Calculated properties

Crystal, Space group, Case, Functional, Result, measured
SrZnO2, I-42d, -, hybrid DFT (HSE06), calculated band gap 3.57 eV, "SrZnO2 (Pnma): band gap = 3.95 eV (nanostructure, optical absorption edge)"
AlSbO3, R-3, -, optB86b-vdW, "calculated monolayer E_g,dir − E_g 0.16 eV; monolayer ionization potential 5.46 eV; vacuum potential step across an isolated monolayer 0.00 eV; calculated band gap increase from bulk to freestanding monolayer 0.97 eV; net sheet magnetisation of a free-standing layer 0 μB per nm²", -
RbLiMgI4, I-4, compare: mixture, RPBE against the same mixture, ΔE_RPBE vs. competing-phase mixture 1 meV/atom, -
KTcO(PO4), Cm, -, DFT (r2SCAN), calculated direct band gap 1.15 eV, -